cubic Ca₃PbF₈ in Pm3̄m, no. 221, neutral fluorine vacancy, supercell of 24 atoms
functional: PBE
average outward displacement of the defect's nearest neighbors: -0.041 angstrom
largest host-atom relaxation distance: 0.323 angstrom

chalcopyrite CuAlSe2 in I-42d
functional: PBEsol
mean atomic volume: 21 Å³/atom
experiment: volume 21.54 Å³/atom (diffraction)

monoclinic SnPbSi₆C₄Ge₄ in Pm, no. 6
functional: PW91
remark: doubtful: it includes the strain energy of another functional's geometry
SnSi₃C₂Ge₂–PbSi₃C₂Ge₂ mixing energy (Pm endmembers as reference): 42.38 meV per atom

SnS in Pnma, (010) surface, 8.0 Å film
functional: PBE0@PBE
ionisation energy: 5.9 eV
experiment: SnS (Pnma): ionisation energy 4.71 eV (single crystal, 300 K, XPS)

monoclinic ZrSe₃ (zirconium triselenide) in P2₁/m, no. 11, 2D sheet, 1-layer slab
functional: LDA+SOC
calculated lowest direct band-gap energy E_dir: 0.474 eV

orthorhombic ZrTa₂C₃(010) slab in Immm, no. 71, 9.1 Å thick layer
functional: SevenNet-0 (machine-learned potential)
γ_surf: 1.6 J/m^2

A15 Mo3Al in Pm-3n, Ga substituting for Al, 1 in 8
functional: PET-OMat-S (machine-learned potential)
ΔE_sub: 0.2 eV

monoclinic ordered Hf₀.₅Zr₀.₅S₂ in C2/m, no. 12
functional: r2SCAN+rVV10
remark: doubtful: it includes the strain energy of another functional's geometry
heat of formation: -1.9 eV/atom

Hf3P2S3 in P-62m
functional: PBEsol
electronic density of states near the Fermi level (within about 0.4 eV): 0.187 states/eV per atom
Γ-point frequency of the computational cell's topmost phonon branch: 403.0 1/cm

PtPI in P3m1, sheet, 1 layer
functional: PET-OMAD-S (machine-learned potential)
remark: doubtful: it includes the strain energy of another functional's geometry
heat of formation: -0.1 eV/atom

PdGe in P213
functional: r2SCAN
remark: doubtful: it includes the strain energy of another functional's geometry
heat of formation: -0.3 eV/atom

m-zirconia(010) slab, 10.5 Å thick layer
functional: rigid-ion Morse (force field)
γ_surf: 3.9 J/m^2
experiment: ZrO2 (monoclinic, P21/c): mean surface energy 3.4 J/m² (surface enthalpy, anhydrous surface, averaged over facets, calorimetry on nanoparticles)

titanium dioxide(B), (001) facet, 19.0 Å thick layer
functional: PBEsol
remark: doubtful: the k-points may have missed a band edge, or a crossing of bands
calculated band gap: 2.5 eV
experiment: TiO2 (TiO2 (B), C2/m): band gap 3.0 eV (n-type)

monoclinic As₂Se₃ (arsenic triselenide) in C2/m, no. 12
functional: PBE0@PBE
calculated lowest direct band-gap energy E_dir: 1.659 eV
experiment: As2Se3 (phase not stated): smallest direct gap 2.0 eV (single crystal, 300 K, optical absorption)

trigonal Cu₂Al₃ in P3̄m1, no. 164
functional: r2SCAN
electronic density of states near the Fermi level (within about 0.4 eV): 0.248 states/eV per atom

orthorhombic ordered Ge₀.₇₅Si₀.₂₅O₂ in Pmmm, no. 47, gallium substitutional on germanium (site 1 of 3), substituted fraction x = 1/9
functional: PBE+D3
remark: doubtful
net spin magnetic moment per cell: 0.003 μ_B
maximum site-projected spin moment: 0.000 μ_B